Simulation summary

Crystal  Symmetry  System  Functional  Remark  Result  expt.
MgZnAsF  P-6m2  -  DFT (PBEsol)  -  lowest optical phonon at the zone centre (negative if imaginary) -130.7 cm⁻¹  -
rhombohedral ZrMnO3  No. 161  -  DFT (PBE)  -  lattice constant a 5.403 Å; lattice constant c 14.57 Å; density 5.250 g/cm³; mean distance to the nearest neighbour 2.067 Å  -
NaMgF3  Pnma  +3% uniaxial strain along [100]  DFT (PBEsol)  -  volume 11 Å³/atom  unstrained NaMgF3 (Pnma): volume 11.20 Å³/atom (175 K, diffraction)
tetragonal MnCo3Fe4  No. 123  -  AM05  -  formation energy 0.0 eV/atom  -
trigonal MoHfCP  No. 156  -  PET-OMAD-S (machine-learned potential)  -  elastic constant C44 139.8 GPa; Poisson's ratio (Hill average) 0.262; longitudinal speed of sound in a polycrystal 6.149 km/s; transverse speed of sound in a polycrystal 3.492 km/s; elastic Debye temperature 486.6 K  -
tetragonal RhLaAs  No. 109  -  SCAN  -  density of states within about 0.2 eV of the Fermi level 0.502 states/eV per atom  -
hexagonal MoTaSe4  No. 187  uniaxial [1-100] strain of +2.4%  PBE+D3(BJ)  -  density of states within about 0.2 eV of the Fermi level 0.435 states/eV per atom; energy relative to the unstrained cell 5.480 meV/atom; uniaxial stress, positive in tension 3.584 GPa  -
rhombohedral HfPbLa2O6  No. 148  at p = 4 GPa  DFT (PBE)  -  volume 16 Å³/atom  -
MgZnO2  Cm  -  DFT (PBE)  -  formation energy -2.1 eV/atom  -
monoclinic ReW3S2Se6  No. 6  -  DFT (PBE)  doubtful: it includes the strain energy of another functional's geometry  formation energy -0.4 eV/atom  -
orthorhombic Pd2Pt2Fe3Mn  No. 47  uniaxial [100] strain of -2.4%  MACE-MPA-0 (machine-learned potential)  -  volume 14 Å³/atom  -
monoclinic Mg7HgTe8  No. 6  -  SevenNet-0 (machine-learned potential)  -  bulk modulus 36 GPa  -